crystal & space group & expt. & functional & ΔH_f [eV/atom] \\
\hline
Sr2Os3Si3 & P4/nmm & - & r2SCAN & -0.50 \\
half-Heusler LuNiSb & F-43m & - & PBE & -0.86 \\
LuYAl2O6 & Pmn21 & - & r2SCAN & -3.62 \\
Cu6PS5Br & R3c & - & HSE06 & -0.41 \\
RbSbS2 & P-1 & - & PBE & -0.73 \\
LuO(IO3) & P21 & - & HSE06 & -1.65 \\
MnO2 & Pa-3 & MnO2 (phase not stated): formation enthalpy = -518 kJ/mol (298 K) & r2SCAN & -1.84 \\
Pd(NO3)2 & P21/c & Pd(NO3)2 (phase not stated): formation enthalpy = -272 kJ/mol (298 K, anhydrous) & r2SCAN+rVV10 & -0.35 \\
RbAgNi2F6 & Fm-3m & - & r2SCAN+U & -2.24 \\
Ca3Ni5Ga & I212121 & - & r2SCAN & -0.23 \\
HfTi4P5 & R-3m & - & r2SCAN & -1.30 \\
KBCl4 & Pmn21 & - & PBE & -1.37 \\
ZnMnF4 & Cmmm & - & r2SCAN+U & -2.77 \\
Hf3Ni2Si3 & Cmcm & - & r2SCAN & -0.90 \\
titanite-type CaSi2O5 & - & CaSi2O5 (P-1): formation enthalpy = -2483 kJ/mol (by high-temperature oxide melt calorimetry) & PBE & -2.83 \\
Y6Pt13Al4 & Im-3m & - & r2SCAN & -1.28 \\
Al2VO4(PO4) & P21212 & - & r2SCAN & -2.83 \\
Ta2Ni9Bi & I4/mmm & - & r2SCAN & -0.15 \\
ZrNbN & P4/nmm & - & r2SCAN & -1.26 \\
K2C2O4 & Pbam & formation enthalpy = -1347 kJ/mol (powder, 298.15 K, solution calorimetry) & r2SCAN+rVV10 & -1.72 \\
ScW2Re3B4 & Pmmm & - & r2SCAN & -0.31 \\
TiRuAs & Pnma & - & r2SCAN & -0.77 \\
O3-NaTiO2 & R-3m & - & r2SCAN+U+rVV10 & -2.74 \\
ThCr2Si2-type KNi2Se2 & - & - & r2SCAN & -0.63 \\
Ta4C3O2 & R-3m & - & r2SCAN+rVV10 & -1.37 \\
Ta3Ni4Si4 & Immm & - & PBE & -0.58 \\
Tb2CuGe4O12 & P-1 & - & PBE & -2.05 \\
TiV3 & Fm-3m & - & PBE & 0.07 \\
chalcopyrite ZnSiP2 & I-42d & formation enthalpy = -123.9 kJ/mol & r2SCAN & -0.40 \\
CsRbP3 & Fmmm & - & r2SCAN & -0.59 \\
ThCN & C2/m & - & r2SCAN & -1.14 \\
MnFeIrPt & P4mm & - & PBE & -0.24 \\